With PBE, we obtain for YAuCu$_4$ (No. 216) (+4.5% biaxial strain in the (001) plane, other dimensions held) an average distance from each atom to its closest neighbor of 2.700 Å, a shortest Y nearest-neighbour distance of 3.012 Å and a maximum distance from Y to its first-shell neighbors of 3.188 Å.
Calculations on TiGeO4 (Cmmm) with GW (G0W0@PBE) yield a theoretical E$_{gap}$ of 2.8 eV.
Calculations on a 2D sheet of ZrSSe with MS2 (remark: doubtful) yield an ionization potential of 6.2 eV.
With r2SCAN, we obtain for In2GaAs3 (P3m1) a ΔH$_f$ of -0.4 eV atom⁻¹.
With r2SCAN, we obtain for TiNbO$_4$ (No. 119) (+1.6% uniaxial strain along [110]) a cell volume per atom of 12 Å^3/atom.
With PBE+D3, we obtain for Mg2Cd2O3S (P4/mmm) (remark: doubtful: the gap is so narrow that the bands may be inverted) a hole effective mass (harmonic mean over directions) of 0.561 mₑ.
Calculations on Cs$_2$PbS$_3$ (No. 63) with RPBE yield an effective mass of electrons of 0.90 mₑ.
Calculations on a 2D sheet of ordered In$_{0.5}$Ga$_{0.5}$Se with PBE (remark: doubtful) yield an ionization potential of 6.0 eV.
With LDA (VWN), we obtain for a sheet of NiNbSe4 an electronic DOS in a window of about ±0.2 eV centered on the Fermi energy of 0.391 states/eV per atom.
Calculations on CoPt$_3$SiGe$_3$ (No. 6) with LDA yield an electronic DOS in a window of about ±0.2 eV centered on the Fermi energy of 0.317 states/eV per atom.
Calculations on Fe (I4/mmm) with PBEsol yield a cell volume per atom of 10 Å^3/atom. As measured, Fe (Im-3m) has a volume of 11.64 Å³/atom (10 K, diffraction).
With LDA, we obtain for Hf$_3$CN$_2$ (No. 12) (C2/m order with 50% unlike pairs) an electronic DOS in a window of about ±0.4 eV centered on the Fermi energy of 0.243 states/eV per atom.
Calculations on ordered CdIn$_{0.5}$Al$_{1.5}$O$_4$ (No. 8) (+4.5% biaxial strain in the (001) plane, other dimensions held) with PBEsol yield an average distance from each atom to its closest neighbor of 1.997 Å, a shortest In nearest-neighbour distance of 2.216 Å and a maximum distance from In to its first-shell neighbors of 2.283 Å.
With PBEsol, we obtain for SrSnSb (No. 146) a cell volume per atom of 34 Å^3/atom.
Calculations on Li$_2$H$_2$OS (No. 6) with SevenNet-l3i5+D3(BJ) (machine-learned potential) yield a cell volume per atom of 10 Å^3/atom.
With PET-OMAD-S (machine-learned potential), we obtain for cubic NaBaTiBiO6 (F-43m, No. 216) (+2% uniaxial strain along [001]) a cell volume per atom of 13 Å^3/atom.
Calculations on Ta$_5$NbN$_6$ (No. 25) with PET-OMAD-S (machine-learned potential) yield an incompressibility of 312 GPa.
Calculations on ordered Ba$_{0.5}$Sr$_{0.5}$Zr$_{0.5}$Ti$_{0.5}$O$_3$ (No. 47) (-1.6% uniaxial strain along [010]) with PBE yield a unit-cell parameter a of 4.130 Å, a length of lattice vector b of 5.678 Å, a lattice parameter c of 5.802 Å, a ρ$_{calc}$ of 5.615 g/cc, an average distance from each atom to its closest neighbor of 2.170 Å and a shortest Sr nearest-neighbour distance of 2.839 Å.
Calculations on W3MoS8 (Pmm2) with PBE+D3(BJ) yield a cell volume per atom of 17 Å^3/atom.
Calculations on Ru4GeSi (P-6m2) with PBEsol yield a net magnetic moment μ of 0.2 Bohr magnetons per atom.
With LDA, we obtain for GeSi4C5 (R3m) (remark: doubtful: it includes the strain energy of another functional's geometry) a ΔH$_f$ of 0.5 eV atom⁻¹.
With PBE, we obtain for ordered CdS$_{0.5}$Se$_{0.5}$ (No. 166) (+1.6% biaxial strain in the (0001) plane) a lattice strain perpendicular to the (0001) planes of -1.420 %.
Calculations on Ni$_3$Pd$_3$Al$_2$ (No. 160) (at 20 GPa) with PBEsol yield a theoretical E$_{gap}$ of 0.0 eV.
Calculations on ordered W$_{0.75}$Mo$_{0.25}$O$_3$ (No. 123) with LDA yield an incompressibility of 253 GPa.